[r2SCAN+rVV10] Ac2 Cu1 Rb1 Se4 (space group #63): calculated energy band gap = 1.34 eV
[r2SCAN+U+rVV10] Br7 Mn2 W1 (space group #12): total magnetic moment per atom = 1.30 Bohr magnetons per atom
[r2SCAN+rVV10] lithium fluorosulfonate (space group #12): ΔHf = -1.96 eV/atom
[r2SCAN] O13 S3 Si2 (space group #206): total magnetic moment per atom = 0.00 Bohr magnetons per atom
[r2SCAN] La2Ir5B4 (space group Fmmm): ΔHf = -0.81 eV/atom
[PBE] SrPd3O4 (space group Pm-3n): average volume per atom = 12.8 Å³/atom; vs measured: volume 12.36 Å³/atom (diffraction)
[r2SCAN] Ca2GdO2(BO3) (space group C2/m): mass density = 4.55 g/cm3, energy relative to competing phases = 50 meV per atom, cohesive energy per atom = 6.44 eV/atom
[PBE] MnCr2CN2 (space group P3m1): total magnetic moment per atom = 0.00 Bohr magnetons per atom